Simulation summary

r²SCAN+U run on NaNi2IO6(10-17) surface (R3, No. 146) (remark: may be polar) finished: surface energy = 0.97 J/m2
r²SCAN's bands fitted to HSE06's (with spin-orbit coupling) run on SrSn3Te4 (R-3m), temperature: 600, bands: hse06, carriers: holes, doping: 19 finished: band-gap energy of the bands employed, from HSE06 with spin-orbit coupling (SOC) = 0.56 eV
an optimally tuned hybrid (PBE-based) run on chalcopyrite BeGeP2 finished: tuned short-range exact-exchange mixing parameter = 21.6 %, ⟨r²⟩ − ⟨r⟩² of the Wannier function used for tuning = 1.70 Å²
r²SCAN+D4 run on Nb2PtTe6 (C2/m, No. 12) finished: crystal density = 7.65 g/cc, formation energy with respect to competing phases = 34 meV/atom, total DOS at the Fermi energy = 0.22 per eV per atom
r²SCAN run on Pt2MnSi (Cmcm, No. 63) finished: average interband ε2 from 800 to 2500 nm = 14.9, spectrally averaged (700–1350 nm) volume-normalised absorption of a small nanosphere in water = 6.3 μm² per μm³, spectrally averaged (400–700 nm) volume-normalised absorption of a small nanosphere in water = 13.3 μm² per μm³
r²SCAN run on Pd2Zn(210) surface (Pnma, No. 62) finished: surface energy = 1.44 J/m2
HSE06 run on scheelite-type potassium tetraoxorhenate(VII) finished: magnetization M = 0.00 μB/atom
AMSET (on r²SCAN's bands) run on Ca3Ga3N5 (P-1, No. 2) finished: photodiode electron mobility μn = 151.4 cm² V⁻¹ s⁻¹, hole mobility in the photodiode = 12.2 cm² V⁻¹ s⁻¹
strained cells' levels (r²SCAN, without spin-orbit coupling) run on silicon(IV) sulfide (SiS2) (P21/c, No. 14) finished: hole deformation potential Ξh = 0.8 eV
r²SCAN+rVV10 run on Y4AuTe3 (Cmmm), (201) surface finished: work function = 3.23 eV
r²SCAN run on Sr2P2S6 (P21/c), (100) surface finished: ionisation energy = 6.12 eV
r²SCAN run on L10 iron palladium finished: largest atom-resolved magnetic moment = 3.27 μB, saturation magnetisation μ_0M_s = 1.49 T, abs(P(EF)) = 59 %, FM stabilisation energy against the most favourable competing order = 88 meV per magnetic atom [experiment: ordered moment = 3.01 μB (for Fe, extrapolated from room temperature to 0 K, by neutron diffraction); FePd (L1_0, P4/mmm): saturation magnetisation = 1.37 T (298 K)]